DFT results

compound	symmetry	case	experimental value	method	remark	result
HgCd3S2Se2	R3m, #160	-	-	r2SCAN+rVV10	doubtful: it includes the strain energy of another functional's geometry	formation energy -0.6 eV per atom
Ag2SiSe3	Cc	-	-	HSE06 hybrid DFT	-	density 5.421 g/cm³; mean distance to the nearest neighbour 2.381 Å; lattice constant a 6.868 Å; lattice constant b 12.88 Å; lattice constant c 6.674 Å; β of the conventional cell 93.64 °
SnSi5	R32, #155	on the lattice of GeSi5	-	HSE06 hybrid DFT	-	theoretical smallest direct gap 1.446 eV
Sc3SnO2	P63/mmc	-	-	r2SCAN+D3(BJ)	-	formation energy -2.3 eV per atom
GaMn2Nb	Fm-3m, #225	spins alternating (110) planes	-	MVS	-	theoretical band gap 0.0 eV
La3Pt2CuIn3	P-62m	-	-	SevenNet-l3i5 (machine-learned potential)	without LO-TO splitting	highest zone-center phonon 134 cm⁻¹
Al5Cu3Ru	I-4m2, #119	-2.4% uniaxial strain along [100]	-	OFR2	-	density of states within about 0.2 eV of the Fermi level 0.467 states/eV per atom
B2 AuTi	-	at 2.5 GPa	AuTi (Pmma): ordered moment = 0.15 μB (for Ti, at 2 K, by neutron diffraction, on a polycrystal)	GGA-PBEsol	-	density of states within about 0.2 eV of the Fermi level 1.446 states/eV per atom; mean Fermi velocity 2.782 10⁵ m/s; spin polarisation near the Fermi level 23.33 %; largest spin moment on one atom 0.457 μB
AlTi2C	R3m, #160	-	-	N12	doubtful: it includes the strain energy of another functional's geometry	formation energy -0.7 eV per atom
BiYLa2O4Te2	Amm2, #38	-1% uniaxial strain along [010]	-	MACE-MPA-0 (machine-learned potential)	-	volume 21 Å³ per atom
chalcopyrite GaAgS2	-	-1.6% biaxial strain in the (100) plane	unstrained GaAgS2 (I-42d): volume = 21.15 Å³/atom (diffraction)	MACE-MPA-0+D3(BJ) (machine-learned potential)	-	volume 21 Å³ per atom
Mn2AlB2 MAB phase	Cmmm	+2.4% biaxial strain in the (001) plane, other dimensions held	unstrained Mn2AlB2 (Cmmm): ordered moment = 0.71 μB (for Mn, 1.6 K, neutron powder diffraction)	HSE06 hybrid DFT	doubtful: the cell isn't fully relaxed	density of states within about 0.2 eV of the Fermi level 0.118 states/eV per atom; spin polarisation near the Fermi level 66.99 %; largest spin moment on one atom 0.640 μB; energy relative to the unstrained cell 27.00 meV/atom; mean in-plane stress, positive in tension 16.11 GPa